Simulation summary

| Compound | Symmetry | Functional | Volume [Å³ per atom] | lab value |
|---|---|---|---|---|
| Ga$_3$MgLi$_2$ | I4$_1$/amd, #141 | DFT-r2SCAN | 16.7 | - |
| PtCs$_2$P$_2$ | I4/mmm, #139 | DFT-r2SCAN | 44.8 | - |
| InCdAgLu | F$\bar{4}$3m, #216 | DFT-r2SCAN | 21.2 | - |
| silicon nitride imide | Cmc2$_1$, #36 | DFT-r2SCAN | 10.0 | - |
| XeO$_2$F$_2$ | Cmcm, #63 | r2SCAN+rVV10 | 15.6 | - |
| Zn$_4$KAs$_3$ | R$\bar{3}$m, #166 | DFT-r2SCAN | 21.8 | - |
| PbZr$_2$H | I4/mcm, #140 | DFT-PBEsol | 17.7 | - |
| Pb$_2$TcZr$_6$ | P$\bar{6}$2m, #189 | DFT-r2SCAN | 22.5 | - |
| Li2GeO3 | Cmc21 | r2SCAN+rVV10 | 10.4 | volume = 10.66 Å³/atom (diffraction) |
| AlMnCrW | F$\bar{4}$3m, #216 | DFT-PBE | 13.2 | - |
| lithium hexafluoroplatinate(IV) | P$\bar{3}$1m, #162 | DFT-r2SCAN | 10.3 | Li2PtF6 (P21/c): volume = 11.02 Å³/atom (diffraction) |
| Al$_6$B$_{19}$O$_{30}$N$_5$ | Cm, #8 | DFT-r2SCAN | 7.7 | - |